First-principles data

## tetragonal Cu3BiSe4 (space group I-42m, tetragonal), W_Bi, 1 out of 4
HSE06 results
substitutional energy: -0.05 eV

## TiTaAl4 (space group Cmcm), Ag substituting for Ti, 1 in 6
r²SCAN results
substitutional energy: 1.99 eV

## SrMg4 (space group I4/m)
PET-OMAD-S (machine-learned potential) results
E_f: -0.01 eV atom⁻¹

## tetragonal Ta3Mo4Cr (space group P4/mmm, tetragonal)
PBEsol results
density of states within about 0.4 eV of the Fermi energy: 0.588 states/eV per atom

## Sn3GeO5 (space group P21), neutral O vacancy (site 4 of 5), 36-atom cell
HSE06 results
largest host-atom relaxation distance: 0.431 Å

## CsCl-type PdCu
OFR2 results
density of states within about 0.4 eV of the Fermi energy: 1.145 states/eV per atom

## (101)-oriented tetragonal NbRh5In4 surface (space group P4/mmm, tetragonal), slab thickness = 11.9 Å
r²SCAN results
density of states within about 0.2 eV of the Fermi energy: 0.523 states/eV per atom

## tetragonal CmSe2 (space group P4/nmm, tetragonal), As_Se (8-fold site), 1 out of 16
HISS results
largest single-site spin moment (m_max): 6.849 μB

## tetragonal Y4AgIn (space group P4/mmm, tetragonal)
r2SCAN+SOC results
density of states within about 0.4 eV of the Fermi energy: 1.141 states/eV per atom

## orthorhombic YTaN2O (space group Pmc21, orthorhombic)
r²SCAN results
calculated Eg^dir: 3.016 eV
measured: YTaN2O (alloy, Pnma): band gap = 2.1 eV (diffuse reflectance)

## (110)-oriented tetragonal CuSnSb2 surface (space group I-42d, tetragonal), slab thickness = 10.9 Å
LDA results
remark: doubtful: it includes the strain energy of another functional's geometry
surface energy per unit area: 0.65 J/m²

## (100)-oriented tetragonal Mg3Hg2Se5 surface (space group I-4m2, tetragonal), slab thickness = 4.3 Å
MS1 results
E_vac − E_CBM: 3.85 eV

## Mg5Zn3 (space group P63/mcm)
r²SCAN results
length of lattice vector a: 7.979 Å
cell length c: 5.552 Å

## rhombohedral Hg3ZnSeTe3 (space group R3m, rhombohedral), P_Te (next to 4 Hg), 1 out of 12
PBEsol results
calculated HOMO-LUMO gap: 0.000 eV

## tetragonal Ba3O2 (space group I41md, tetragonal)
MACE-MPA-0 (machine-learned potential) results
V/N: 38.9 Å3/atom

## MgNi2In4 (space group R-3m), (10-11) surface, 3.7 Å film
r²SCAN results
surface energy per unit area: 0.85 J/m²

## monoclinic YIn2SnSe4 (space group P2/m, monoclinic), neutral Se_Sn, 32-site supercell, all Δμ = 0 relative to the elemental phases
HSE06 results
remark: doubtful: it includes the strain energy of another functional's geometry
ΔEf: 1.32 eV

## Ni3Ti-type TiPt3, Re_Pt (site 1 of 2), 1 out of 24
r2SCAN+SOC results
remark: doubtful: the average over energy may be far from the value at the Fermi level itself, and can even change the other way
density of states within about 0.4 eV of the Fermi energy: 0.478 states/eV per atom

## trigonal Mo2VSnS8 (space group P3m1, trigonal), Bi_Mo (site 1 of 2), 1 out of 6
vdW-DF-cx results
density of states within about 0.4 eV of the Fermi energy: 0.303 states/eV per atom
spin polarization around the Fermi energy: -16.60 %
largest single-site spin moment (m_max): 0.856 μB

## Rh6CoPt2, (100)-oriented slab, about 11 Å thick, orientation given in the ordered crystal's axes, with iridium in place of the outermost rhodium
HSE06 results
remark: doubtful
work function φ: 4.85 eV

## delafossite YCuO2 (space group R-3m, rhombohedral), Rh_Cu, 14.3% Rh-doped
r²SCAN results
remark: doubtful
calculated largest energy gap near the Fermi level: 1.485 eV
measured: undoped YCuO2 (phase not stated): optical gap = 3.5 eV

## SrSeO4 (space group P21/c), Sc substituting for Sr, 1 in 4
HSE06 results
calculated largest energy gap near the Fermi level: 2.310 eV
calculated HOMO-LUMO gap: 2.310 eV
M_tot per cell: 1 μB
largest single-site spin moment (m_max): 0.359 μB

## monoclinic CaMgHg2Zn3S7 (space group Cm, monoclinic)
MACE-MPA-0 (machine-learned potential) results
bulk modulus B0: 53 GPa

## SrCaHgP2 (space group Cmc21), (100) surface, 8.5 Å film
HSE06 results
calculated Eg^dir: 1.274 eV

## hexagonal NaLiCO3 (space group P-62m, hexagonal)
HSEsol results
calculated largest energy gap near the Fermi level: 6.096 eV
calculated HOMO-LUMO gap: 6.096 eV

## Hf3Ru4In (space group C2/m)
r²SCAN results
V/N: 16.7 Å3/atom

## La4Ti3O12 (space group R-3), Au substituting for Ti (site 1 of 2), 1 in 6
ωB97X results
M_tot per cell: 1 μB
largest single-site spin moment (m_max): 0.383 μB

## HgZn3S3Se (space group P3m1)
HSE06 results
calculated largest energy gap near the Fermi level: 1.436 eV
calculated HOMO-LUMO gap: 1.436 eV

## (10-10)-oriented hexagonal Mg3Pt2PdGa3 surface (space group P-62m, hexagonal), slab thickness = 6.0 Å
r²SCAN results
surface energy per unit area: 1.33 J/m²

## tetragonal Mg2ZrPt3 (space group P4/mmm, tetragonal), Sc_Zr, 1 out of 4
r²SCAN results
length of lattice vector a: 3.075 Å
cell length c: 10.42 Å
⟨dNN⟩ (dopant site, 12-fold coordination): 2.917 Å
relative change in volume per atom: -0.221 %

## trigonal ZrNi8Zn3 (space group P3m1, trigonal), Al_Zn (next to 12 Ni, 1 Zn and 3 Zr), 1 out of 9
HISS results
density of states within about 0.4 eV of the Fermi energy: 0.482 states/eV per atom

## tetragonal Cr2Fe4AlGa (space group P-4m2, tetragonal)
r²SCAN results
calculated bandgap energy: 0.00 eV